Calculated properties

Formula & Space group & System & measured & Theory & Cell volume per atom [Å3/atom] \\
\hline
LiZrCu4 & F-43m & - & - & HSE06 hybrid DFT & 14.2 \\
GaZn$_{2}$Rh$_{6}$Hf$_{3}$ & #71 & - & - & PET-OMAD-S (machine-learned potential) & 14.9 \\
Hg$_{4}$PbTe$_{3}$Se$_{2}$ & #12 & - & - & PET-MAD-S 1.6 (machine-learned potential) & 27.8 \\
ZnNiLaGe$_{2}$ & #119 & - & - & DFT (PBEsol) & 17.7 \\
CuTiHf & #123 & - & - & HSE12+SOC & 17.1 \\
AlSc$_{2}$N$_{3}$ & #71 & +3.6% uniaxial deformation along [010] & - & SevenNet-l3i5 (machine-learned potential) & 10.8 \\
AgLi$_{4}$Y & #216 & - & - & HSE06 hybrid DFT & 18.9 \\
PdNb$_{2}$Si$_{2}$ & #71 & - & - & WC & 15.1 \\
SnCdGeO$_{5}$ & #15 & - & - & r2SCAN+D3(BJ) & 12.6 \\
Cu$_{2}$AuPt$_{2}$ & #12 & - & - & PET-OMat-S (machine-learned potential) & 14.7 \\
BaCd2F6 & Immm & - & - & r2SCAN+rVV10 & 14.9 \\
low-cristobalite gallium orthophosphate & - & - & volume 13.89 Å³/atom (diffraction) & AM05 & 14.9 \\
MgGaZnTa & #119 & - & - & rMS-RPBEl & 16.5 \\
Ga$_{3}$InAsSb$_{3}$ & #160 & biaxial ε$_{∥}$ = -3%, (0001) plane & - & DFT (PBEsol) & 27.3 \\
Co$_{5}$AlTa$_{2}$ & #21 & +2.4% uniaxial deformation along [100] & - & DFT (PBEsol) & 12.3 \\
AlBSb2 & P-4m2 & - & - & r2SCAN meta-GGA & 23.7 \\
NaLiS2 & P-6m2 & - & - & HSE06 hybrid DFT & 20.3 \\
AlAsSnSe & P3m1 & - & - & HSE06+D3 & 27.5 \\
Sn$_{2}$Ru & #140 & - & volume 19.37 Å³/atom (diffraction) & r2SCAN meta-GGA & 19.6 \\
ZrKCsF$_{6}$ & #149 & - & - & BEEF-vdW & 24.3 \\
Hg$_{2}$CdMgSe$_{4}$ & #121 & - & - & HSE06 hybrid DFT & 28.5 \\
RhNaTe$_{2}$ & #164 & - & - & DFT (PBEsol) & 24.8 \\
Zr$_{3}$N$_{2}$ & #166 & -1.2% uniaxial deformation along [1$\bar{1}$00] & - & r2SCAN meta-GGA & 14.5 \\
Ga$_{3}$La$_{2}$Y & #123 & - & - & DFT (PBEsol) & 24.3 \\